Simulation summary

Calculations on CaAg2AlS4 (space group I-42m) with GGA-PBEsol (remark: without LO-TO splitting) yield a maximum zone-center phonon frequency (no LO-TO splitting) of 433 cm^-1. Calculations on trigonal Zn2STe (space group P3m1) (under biaxial strain of +2.4% in the (11-20) plane) with PET-OMat-S (machine-learned potential) (remark: without LO-TO splitting) yield a maximum zone-center phonon frequency (no LO-TO splitting) of 293 cm^-1. Experiment gives ZnO (P63mc) a highest zone-centre phonon of 552 cm⁻¹ (the silent B1 mode, at 10 K, by inelastic neutron scattering, on a single crystal). Calculations on wurtzite ZnO (+4.5% shear, axes [1-100] and [11-20]) with Tersoff (force field) (remark: without LO-TO splitting) yield a maximum zone-center phonon frequency (no LO-TO splitting) of 683 cm^-1. Calculations on rhombohedral In5NAs3Sb (space group R3m) (at 0.5 gigapascals) with r²SCAN (remark: without LO-TO splitting) yield a maximum zone-center phonon frequency (no LO-TO splitting) of 510 cm^-1. Calculations on trigonal SnGeSi (space group P-3m1) with GFN1-xTB (tight binding) (remark: without LO-TO splitting) yield a maximum zone-center phonon frequency (no LO-TO splitting) of 369 cm^-1. Calculations on orthorhombic indium selenide In2Se (space group Cmcm) (in the In2Te lattice) with HSE (remark: without LO-TO splitting) yield a maximum zone-center phonon frequency (no LO-TO splitting) of 108 cm^-1. Calculations on tetragonal calcium ruthenium nickel germanide Ca2RuNiGe2 (space group P-4m2) with HSE (remark: without LO-TO splitting) yield a maximum zone-center phonon frequency (no LO-TO splitting) of 265 cm^-1. Calculations on orthorhombic barium zinc oxide Ba2ZnO3 (space group Pnma) (in the Sr2ZnO3 lattice) with MACE-MPA-0+D3(BJ) (machine-learned potential) (remark: without LO-TO splitting) yield a maximum zone-center phonon frequency (no LO-TO splitting) of 549 cm^-1. Calculations on trigonal Hf3TeSe5 (space group P31m) with rev-vdW-DF2 (remark: without LO-TO splitting) yield a maximum zone-center phonon frequency (no LO-TO splitting) of 213 cm^-1. With GGA-PBEsol, we obtain for orthorhombic LuAuOSe (space group Cmme) (remark: without LO-TO splitting) a maximum zone-center phonon frequency (no LO-TO splitting) of 513 cm^-1. Calculations on cubic magnesium zinc selenide MgZn3Se4 (space group P-43m) with PET-MAD-S 1.6 (machine-learned potential) (remark: without LO-TO splitting) yield a maximum zone-center phonon frequency (no LO-TO splitting) of 303 cm^-1. Calculations on monoclinic potassium lead hafnium telluride K2PbHfTe4 (space group P2/m) (at 1 gigapascals) with GGA-PBEsol (remark: without LO-TO splitting) yield a maximum zone-center phonon frequency (no LO-TO splitting) of 160 cm^-1. Calculations on tetragonal Hf-W-In compound Hf2WIn (space group P4/mmm) with optB88-vdW (remark: without LO-TO splitting) yield a maximum zone-center phonon frequency (no LO-TO splitting) of 164 cm^-1. Calculations on monoclinic yttrium scandium carbide YScC (space group P2/m) (uniaxially strained by +0.8% along [010]) with GGA-PBEsol (remark: without LO-TO splitting) yield a maximum zone-center phonon frequency (no LO-TO splitting) of 535 cm^-1. Experiment gives CrSi2 (P6222) a highest zone-centre phonon of 456 cm⁻¹ (the highest Raman-active mode, at 295 K, by Raman spectroscopy, on a single crystal). With GGA-PBEsol, we obtain for orthorhombic chromium silicide CrSi2 (space group Fddd) (under biaxial strain of +2% in the (001) plane) (remark: without LO-TO splitting) a maximum zone-center phonon frequency (no LO-TO splitting) of 505 cm^-1. With r2SCAN+D3(BJ), we obtain for orthorhombic magnesium cadmium oxide Mg3CdO4 (space group Pmmm) (uniaxially strained by +1.5% along [100]) (remark: without LO-TO splitting) a maximum zone-center phonon frequency (no LO-TO splitting) of 595 cm^-1.